DFT results

With HSE06, we obtain for a NiLuP(110) slab (space group F-43m) (4.1 Å film) (remark: doubtful: the step to a band edge, which was taken from another method's bands, may not hold here) a calculated bandgap of 0.49 eV.
In experiments on bulk ZnCdSe2 (alloy, F-43m), the band gap is 2.1 eV (experimental value quoted from Adachi's 2009 compilation). Calculations on a ZnCdSe$_2$(11-20) slab (space group P3m1) (4.1 Å film) with HSE06@PBE yield a calculated bandgap of 3.30 eV.
When YBiO3 (defective fluorite-type cubic, Fm-3m) is measured, the smallest direct gap is 3.6 eV (film, spectroscopic ellipsometry and optical transmission). With HSE06@PBE, we obtain for an YBiO$_3$(11-20) slab (space group P3m1) (3.8 Å film) a calculated bandgap of 4.68 eV.
With HSE06@PBE, we obtain for Al$_2$GaP$_3$ (space group P3m1) a calculated bandgap of 2.26 eV.
Calculations on a NiRuMo(001) slab (space group C2/m) (18.0 Å film) with PBEsol yield a calculated bandgap of 0.00 eV.
Experiment gives bulk Si3N4 (amorphous) a band gap of 5.0 eV (stoichiometric). Calculations on a beta-silicon nitride(0001) slab (4.4 Å film) with HSE06@PBE yield a calculated bandgap of 2.66 eV.
Calculations on a (110) film of CdGeAs2 (about 8 Å thick (on the ordered crystal's own axes)) with HSEsol yield a calculated bandgap of 1.14 eV.
With PBEsol, we obtain for Sc2InN3 (space group P21/m) a calculated bandgap of 1.20 eV.
Calculations on W$_2$VCN$_2$ (space group Amm2) with r2SCAN+rVV10 yield a calculated bandgap of 0.00 eV.
As measured, bulk Zr0.25Nb0.75 (alloy) has a band gap of 0 eV (metallic, no gap). Calculations on a Nb$_3$Zr(010) slab (space group Cmmm) (9.6 Å film) with PBEsol yield a calculated bandgap of 0.00 eV.
Calculations on an AlGaInP$_3$(110) slab (space group C222$_1$) (5.3 Å film) with HSE06@PBE yield a calculated bandgap of 1.68 eV.
With PBE, we obtain for a β-germanium nitride(0001) slab (space group P6$_3$/m) (7.7 Å film) a calculated bandgap of 0.74 eV.
Experiment gives bulk CuTe2Cl (P21/c) an optical gap of 1.2 eV (single crystal, 298 K, spectral reflectance). With HSE06, we obtain for a two-dimensional crystal of CuTe$_2$Cl (space group P2$_1$/c) (2 layers) a calculated bandgap of 1.41 eV.
Calculations on Al$_6$AsP$_2$Sb$_3$ (space group Cm) with HSE06@PBE yield a calculated bandgap of 1.08 eV.
Calculations on a Mg$_2$PdPt(010) slab (space group C2/m) (9.0 Å film) with r²SCAN yield a calculated bandgap of 0.00 eV.
With HSE06, we obtain for orthorhombic NbSrO$_3$ a calculated bandgap of 0.00 eV.
Calculations on Nb$_2$Ta$_2$AsP$_3$ (space group Cm) with PBE yield a calculated bandgap of 0.00 eV.
In the lab, MoSe2 (3-layer polytype, R3m) shows an optical gap of 1.51 eV (nanostructure, 2 layers, photoluminescence). With rev-vdW-DF2, we obtain for 3R-molybdenum diselenide a calculated bandgap of 0.82 eV.
Experiment gives bulk SnSb (phase not stated) a band gap of 0 eV (a metal, no gap). Calculations on a NaCl-type tin antimonide(001) slab (6.2 Å film) with PBE yield a calculated bandgap of 0.00 eV.
Measurements on InP (F-43m) find a band gap of 1.35 eV (sphalerite, at Γ). With PBEsol, we obtain for zinc-blende indium phosphide a calculated bandgap of 0.56 eV.
Measurements on bulk ZnGeN2 (Pna21) find a band gap of 3.3 eV (approximate value). Calculations on a zinc germanium nitride(11-20) slab (space group R3m) (9.5 Å film) with PBE+D3 yield a calculated bandgap of 0.39 eV.
In the lab, CdS (F-43m) shows a band gap of 2.53 eV (zincblende, 300 K, direct). With PBEsol+D3(BJ), we obtain for cubic cadmium sulfide (space group F-43m) a calculated bandgap of 1.06 eV.
Calculations on Al$_3$In$_2$Y$_3$N$_8$ (space group Cm) with PBE0@PBE yield a calculated bandgap of 3.03 eV.
As measured, Cs2TeI6 (Fm-3m) has an optical gap of 1.5 eV (powder, 300 K, UV-visible absorption onset). Calculations on cesium tellurium iodide (space group Fm-3m) with HSE06@PBE yield a calculated bandgap of 1.76 eV.